Task: estimate the r2SCAN result for cubic SrCo$_{2}$ (Fd-3m) (using the SrRh$_{2}$ cell parameters).
Answer: density of states within about 0.2 eV of the Fermi energy 0.984 states/eV per atom, electron spin polarization in an energy window around E$_{F}$ -75.71 % and largest atomic spin magnetic moment 1.818 μB

Q: What does PBEsol give for tetragonal calcium selenate (I4$_{1}$/a)?
A: The calculated electronic band gap is 3.23 eV.

Q: What does r2SCAN give for an atomically thin sheet of ScAsSe$_{2}$Te (remark: doubtful)?
A: The E$_{vac}$ − E$_{CBM}$ is 5.29 eV.

Q: What does PBEsol give for tetragonal Zn$_{4}$GeSiO$_{8}$ (I-4) (shear strain of +2.4% between the [001] and [100] directions)?
A: The energy difference ΔE with respect to the unstrained lattice is 1.291 meV/atom and the shearing stress is 1.468 GPa.

Q: What does PBEsol give for MgS (P63mc) (-1% biaxial strain in the (0001) plane)?
A: The mean atomic volume is 22.3 Å^3/atom.
Experiment gives unstrained MgS (Fm-3m) a volume of 17.61 Å³/atom (diffraction).

Q: What does MACE-MPA-0 (machine-learned potential) give for MnFe6Pd (P4/mmm)?
A: The mean atomic volume is 12.4 Å^3/atom.

Task: estimate the HSE06@PBE result for an atomically thin sheet of PbZrBr$_{6}$.
Answer: calculated lowest direct band-gap energy E$_{dir}$ 4.062 eV

Q: What does HSE06@PBE give for trigonal MgZnO$_{2}$ (P3m1) ((0001) plane strained biaxially by -1.5%)?
A: The calculated lowest direct band-gap energy E$_{dir}$ is 3.600 eV.
Experiment gives MgZnO2 (alloy, P63mc) a band gap of 4.5 eV (film).